ordered Si0.5Sn0.5 in P6_3mc
functional: HSE06
cell volume per atom: 27.0 Å³/atom

Pt3VSe6Te2 in P3m1
functional: rev-vdW-DF2
cell volume per atom: 21.8 Å³/atom

Al4NiY2Ge2 in I4/mmm
functional: optPBE-vdW
cell volume per atom: 18.7 Å³/atom

AlMg2Si2 in Immm
functional: r2SCAN+SOC
cell volume per atom: 17.9 Å³/atom

wolframite-type nickel molybdate in P2/c
functional: PBEsol
cell volume per atom: 10.2 Å³/atom

Ag6La2Ca in P6/mmm, under uniaxial strain of -1.6% in the [11-20] direction
functional: r2SCAN
cell volume per atom: 24.4 Å³/atom

Ta6C in P-31m
functional: MACE-MPA-0 (machine-learned potential)
cell volume per atom: 16.7 Å³/atom

LiAuZn2Ge in I4mm
functional: r2SCAN
cell volume per atom: 17.4 Å³/atom

Nb2CoAl4 in Cm, spins alternating (001) planes
functional: PBEsol
cell volume per atom: 15.1 Å³/atom

Cu2PtMn in P4/mmm
functional: PBEsol
cell volume per atom: 12.9 Å³/atom

cesium thallium trichloride in Pm-3m
functional: optB86b-vdW
cell volume per atom: 33.1 Å³/atom

niobium digermanide in I4/mmm
functional: HSE06
cell volume per atom: 16.1 Å³/atom

Al3B3Sb4As2 in P3m1, -0.8% isotropic strain within the (0001) plane
functional: PBEsol
cell volume per atom: 21.2 Å³/atom

Al4NP2Sb in P1
functional: PET-OMAD-S (machine-learned potential)
cell volume per atom: 20.0 Å³/atom

C6Al2Cl10N2S4 in P-1
functional: r2SCAN+rVV10
cell volume per atom: 21.6 Å³/atom
experiment: volume = 22.63 Å³/atom (293 K, diffraction)

SnCr2CdO6 in R3
functional: HSE06
cell volume per atom: 11.0 Å³/atom

ε-nickel nitride
functional: SevenNet-l3i5 (machine-learned potential)
cell volume per atom: 9.8 Å³/atom

Al5Cu2 in R-3m, -0.8% isotropic strain within the (0001) plane
functional: SevenNet-l3i5 (machine-learned potential)
cell volume per atom: 14.6 Å³/atom

Pd6CoFe in P4/mmm, -0.75% isotropic strain within the (001) plane
functional: PET-OMat-S (machine-learned potential)
cell volume per atom: 14.5 Å³/atom

ordered Hf0.5Ti0.5In2Al3 in I-42m
functional: PET-MAD-S 1.6 (machine-learned potential)
cell volume per atom: 19.6 Å³/atom

Bi2SnHg in Fm-3m, at p = 1.5 GPa
functional: PET-OMAD-S (machine-learned potential)
cell volume per atom: 26.6 Å³/atom

Y3BiO7 in Cmcm
functional: SevenNet-0 (machine-learned potential)
cell volume per atom: 14.3 Å³/atom

ordered In0.375Ga0.5Al0.125P in Pm
functional: r2SCAN
cell volume per atom: 22.2 Å³/atom

V2BiRbO6 in I-42m
functional: r2SCAN
cell volume per atom: 11.6 Å³/atom